Simulation summary

SrFeCoSi2 (I-4m2) (+0.75% biaxial strain in the (001) plane) was studied in DFT (LDA), where its calculated band gap equals 0.0 eV.
Within DFT (LDA), Mg4Te3Se (P-43m) is found to have a calculated band gap of 2.1 eV.
Within DFT-HSE06, InSbSn (#216) (at the lattice parameters of InSnBi) is found to have a calculated band gap of 0.0 eV.
When Hf3N4 (I-43d) is measured, the band gap is 1.8 eV (at an unstated temperature, by x-ray absorption and emission). Hf3N4 (#12) was studied in DD-r2SCANH, where its calculated band gap equals 1.9 eV.
Within RS-DDH, Na2LiInBr6 (R3) is found to have a calculated band gap of 5.4 eV.
Within HISS, Hg2PtZn3 (#123) is found to have a calculated band gap of 0.0 eV.
Ca2MgGa3 (R-3m) was studied in DFT-HSE06, where its calculated band gap equals 0.0 eV.
Within TPSSh, Pb3S2Se4Sn3 (#5) (+0.5% biaxial strain parallel to (010)) (remark: doubtful: the gap is so narrow that the bands may be crossed or inverted) is found to have a calculated band gap of 0.1 eV.
MgSe2 (#12) was studied in PBEsol+D3(BJ), where its calculated band gap equals 0.0 eV.
In the lab, GeSe (Pnma) at ambient pressure shows a band gap of 1.13 eV (single crystal, room-temperature absorption). GeSe (#139) (pressure: 2 GPa) was studied in TM, where its calculated band gap equals 0.0 eV.
Within optPBE-vdW, Zr2Zn2GaAl (P-6m2) is found to have a calculated band gap of 0.0 eV.
Within DFT-HSE06, BeMg2S3 (#9) (+4.5% shear, axes [010] and [001]) is found to have a calculated band gap of 4.3 eV.